First-principles data

T′-Nd₂CuO₄ (space group I4/mmm)
functional: PBE+D3
volume per atom: 14 A^3/atom
experimental value: volume = 13.57 Å³/atom (293 K, diffraction)

olivine Mg₂SiO₄
functional: r2SCAN+D3
volume per atom: 10 A^3/atom
experimental value: volume = 10.31 Å³/atom (77 K, diffraction)

PtPb (space group P6₃/mmc)
functional: r2SCANh
volume per atom: 22 A^3/atom
experimental value: volume = 21.49 Å³/atom (diffraction)

AlB2-type NbB₂ (space group P6/mmm)
functional: optB88-vdW
volume per atom: 9 A^3/atom

Ru₂VSi (space group Fm3̄m)
functional: vdW-DF-cx
volume per atom: 13 A^3/atom

Ni2P (space group P-62m)
functional: HSE
volume per atom: 11 A^3/atom
experimental value: volume = 11.17 Å³/atom (diffraction)

K₂Mo₃O₁₀ (space group C2/c)
functional: RPBE
remark: it relaxed far from the starting structure
volume per atom: 20 A^3/atom
experimental value: volume = 16.02 Å³/atom (diffraction)

Ba₃Dy₂P₄S₁₆ (space group Pbcn)
functional: optB88-vdW
volume per atom: 25 A^3/atom
experimental value: volume = 24.72 Å³/atom (293 K, diffraction)

Ni3S2 (space group R32)
functional: PBE0
volume per atom: 13 A^3/atom
experimental value: volume = 13.50 Å³/atom (diffraction)

Ag5SbS4 (space group Cmc21)
functional: OFR2
volume per atom: 21 A^3/atom
experimental value: volume = 21.06 Å³/atom (diffraction)

Cs₃Bi₂Br₉ perovskite
functional: r2SCAN+D3
volume per atom: 38 A^3/atom
experimental value: volume = 38.79 Å³/atom (diffraction)

LiClO4 (space group Pnma)
functional: r2SCAN0
volume per atom: 12 A^3/atom
experimental value: volume = 12.05 Å³/atom (diffraction)

B27 TiSi
functional: vdW-DF3-opt2
volume per atom: 15 A^3/atom

δ-CsPbI3 (space group Pnma)
functional: vdW-DF-cx
volume per atom: 44 A^3/atom
experimental value: volume = 47.46 Å³/atom (295 K, diffraction)

HfAu2 (space group I4/mmm)
functional: r²SCAN
volume per atom: 18 A^3/atom

hexagonal LaBr₃
functional: BEEF-vdW
volume per atom: 33 A^3/atom
experimental value: volume = 30.98 Å³/atom (diffraction)